{"formula": "Ge4SSeTe2", "case": "sheet, +2% biaxial strain in its plane", "xc": "rev-vdW-DF2", "electron affinity [eV]": 3.98}
{"formula": "rutile tantalum dioxide", "case": "+0.5% isotropic strain within the (001) plane", "xc": "DFT-r2SCAN", "volume [Å³ per atom]": 11.8, "observed": "unstrained TaO2 (I41/a): volume = 11.31 Å³/atom (diffraction)"}
{"formula": "Sr2TiMnO6", "sg": "P4/mmm, no. 123", "xc": "LAK", "remark": "not the ground state", "largest spin moment on one atom [μB]": 2.705}
{"formula": "Ti6AlSiC4", "sg": "P-6m2, no. 187", "xc": "MS2", "calculated band gap [eV]": 0.00}
{"formula": "diamond (carbon)", "case": "under 6 GPa pressure", "xc": "DFT-PBE", "volume [Å³ per atom]": 5.6, "observed": "C (Fd-3m) at ambient pressure: volume = 5.67 Å³/atom (293 K, diffraction)"}
{"formula": "Sr2TiZrO6", "sg": "P4/mmm, no. 123", "case": "with the lattice vectors of Ca2TiZrO6", "xc": "DFT-r2SCAN", "mean distance to the nearest neighbour [Å]": 2.127, "mean distance from the Sr site to its 12 nearest neighbours [Å]": 2.822}
{"formula": "CsCrCl3", "sg": "C2/m", "xc": "DFT-PBE", "remark": "not the ground state", "calculated band gap [eV]": 0.20}
{"formula": "wurtzite BAs", "sg": "P63mc", "xc": "DFT-PBE", "lowest optical phonon at the zone centre (negative if imaginary) [cm⁻¹]": 132.7, "mean electronic relative permittivity": 9.684, "long-wavelength refractive index (mean over directions)": 3.112, "birefringence (extraordinary less ordinary index)": 0.102, "observed": "BAs (F-43m): refractive index = 3.04 (at 908 nm, Fabry-Perot interference)"}
{"formula": "K2Li8TaNbO10", "sg": "P1", "xc": "DFT-r2SCAN", "remark": "doubtful", "mean electron effective mass [electron masses]": 6.91}
{"formula": "CuCrV2O6", "sg": "C2, no. 5", "xc": "PBE+U", "largest spin moment on one atom [μB]": 2.940}
{"formula": "CdZnTe2", "sg": "P-4m2", "case": "-3% biaxial strain in the (001) plane, other dimensions held", "xc": "HSE06@PBE", "calculated band gap [eV]": 1.67}
{"formula": "hexagonal GST", "sg": "P-3m1, no. 164", "case": "-0.8% isotropic strain within the (0001) plane", "xc": "rVV10", "strain normal to the (0001) plane [%]": 0.799}
{"formula": "Li2PtC2", "sg": "P-3m1, no. 164", "case": "under uniaxial strain of -0.5% in the [11-20] direction", "xc": "DFT-r2SCAN", "lattice constant a [Å]": 3.855, "lattice constant c [Å]": 5.188, "density [g/cm³]": 5.825, "mean distance to the nearest neighbour [Å]": 1.806, "shortest distance from C to its first shell of neighbours [Å]": 1.261, "longest distance from C to its first shell of neighbours [Å]": 1.261}
{"formula": "Bi7AsSe4", "sg": "P3m1", "xc": "GFN1-xTB (tight binding)", "remark": "without LO-TO splitting", "highest zone-center phonon frequency [cm⁻¹]": 184}
{"formula": "nickel tantalate (NiTa2O6)", "sg": "P-1, no. 2", "case": "+2% isotropic strain within the (001) plane", "xc": "DFT-r2SCAN", "largest spin moment on one atom [μB]": 1.633, "observed": "unstrained NiTa2O6 (P42/mnm): ordered moment = 1.6 μB (for Ni, 1.5 K, neutron powder diffraction)"}
{"formula": "ordered InP0.5As0.5", "sg": "P-4m2, no. 115", "case": "+1% isotropic strain within the (001) plane", "xc": "GFN1-xTB (tight binding)", "energy relative to the unstrained cell [meV/atom]": 0.995, "mean in-plane stress, positive in tension [GPa]": 0.586}
{"formula": "MnZnTe2", "sg": "Cm, no. 8", "xc": "DFT-HSE06", "net magnetic moment [μB per atom]": 0.00}
{"formula": "Hf2Ti2AlN3", "sg": "P-3m1, no. 164", "case": "under 4 GPa pressure", "xc": "PW91", "density of states within about 0.4 eV of the Fermi level [states/eV per atom]": 0.279}
{"formula": "EuFe2PAs", "sg": "I4mm, no. 107", "case": "under uniaxial strain of -2.4% in the [100] direction", "xc": "DFT-PBE", "remark": "doubtful", "density of states within about 0.2 eV of the Fermi level [states/eV per atom]": 0.896, "spin polarisation near the Fermi level [%]": 38.40}
{"formula": "CdSiSb2", "sg": "P3m1", "xc": "PET-MAD-S 1.6 (machine-learned potential)", "bulk modulus [GPa]": 44}
{"formula": "Ag2In2SeTe3", "sg": "C2", "case": "-2.4% biaxial strain in the (001) plane", "xc": "B3LYP", "calculated smallest direct gap [eV]": 1.271}
{"formula": "chlorine (Cl)", "sg": "Fmmm, no. 69", "case": "under 2 GPa pressure", "xc": "r²SCAN+rVV10", "density of states within about 0.4 eV of the Fermi level [states/eV per atom]": 0.417}
{"formula": "NbMoAl4", "sg": "F222, no. 22", "case": "under 5 GPa pressure", "xc": "MACE-MPA-0 (machine-learned potential)", "volume [Å³ per atom]": 15.5}
{"formula": "TiNb2TaC4", "sg": "P2/m, no. 10", "case": "under uniaxial strain of +1.2% in the [010] direction", "xc": "DFT-r2SCAN", "remark": "without LO-TO splitting", "highest zone-center phonon frequency [cm⁻¹]": 715}